First-principles data

crystal  symmetry  case  method  remark  result  expt.
BaAgBiSeS2  No. 6  -  DFT (r2SCAN)  doubtful  hole conductivity effective mass (directional harmonic mean) 1.879 m0  -
Ti4TaIr3  No. 139  -  hybrid DFT (HSE06)  -  theoretical Eg 0.00 eV  -
HfTiTaN3  No. 107  -  DFT (PBEsol)  without LO-TO splitting  highest phonon wavenumber at q = 0 (without LO–TO splitting) 645 1/cm  -
spinel MgV2O4  No. 227  -1.6% strain applied along the [001] axis  r2SCAN+rVV10  not the ground state  electronic density of states near the Fermi level (within about 0.4 eV) 0.485 states/eV per atom; spin polarization near the Fermi level 99.53 %; highest spin moment of any atom 1.641 μB; E_strain 0.098 meV atom⁻¹; tension-positive uniaxial stress 0.154 GPa  MgV2O4 (Fd-3m): ordered moment = 0.47 μB (for V, the component along c, at a low temperature, by neutron diffraction, on a single crystal)
beryllium selenide (BeSe)  No. 129  -  DFT (LDA)  without LO-TO splitting  highest phonon wavenumber at q = 0 (without LO–TO splitting) 621 1/cm  BeSe (F-43m): highest zone-centre phonon = 501 cm⁻¹ (film, Raman scattering)
NbRhGe  No. 216  -  DFT (PBEsol)  without LO-TO splitting  highest phonon wavenumber at q = 0 (without LO–TO splitting) 247 1/cm  -
Ag2ZnSiS4  No. 121  -  DFT (r2SCAN)  doubtful: two programs disagree under PBEsol  hole conductivity effective mass (directional harmonic mean) 1.088 m0  -
MoWPt8  P4/m  -  DFT (r2SCAN)  -  electronic density of states near the Fermi level (within about 0.4 eV) 0.824 states/eV per atom; highest zone-center phonon frequency of the computed cell 189.7 1/cm; mixing energy relative to MoPt4 and WPt4 in the I4/m structure -0.090 meV atom⁻¹  -
Sc5AuS8  No. 216  -  PET-OMAD-S+D3(BJ) (machine-learned potential)  -  longitudinal acoustic velocity (polycrystalline average) 4.764 km/s; vt (polycrystal) 1.234 km/s; Debye temperature from elastic constants 153.2 K  -
Ca4PCl5  No. 12  -  hybrid DFT (HSE06)  -  theoretical direct band gap 2.928 eV; Hill shear modulus 13.60 GPa; Young's modulus (Voigt–Reuss–Hill average) 33.95 GPa; Poisson's ratio from the Hill-averaged bulk and shear moduli 0.248; longitudinal acoustic velocity (polycrystalline average) 4.314 km/s; vt (polycrystal) 2.496 km/s  -
carbon dioxide (CO2)  No. 166  -  QSGW  -  theoretical direct band gap 12.93 eV  -
Bi2Ti4O11  C2/m  +1% uniaxial strain along [010], other dimensions held  DFT (PBEsol)  -  E_strain 1.236 meV atom⁻¹; tension-positive uniaxial stress 3.239 GPa  -